DFT results

Crystal & Symmetry & Method & Volume [Å³ per atom] & experiment \\
\hline
CuScO₂ (copper scandium oxide) & Pna2₁ & MACE-MPA-0 (machine-learned potential) & 12 & CuScO2 (P63/mmc): volume = 12.78 Å³/atom (11 K, diffraction) \\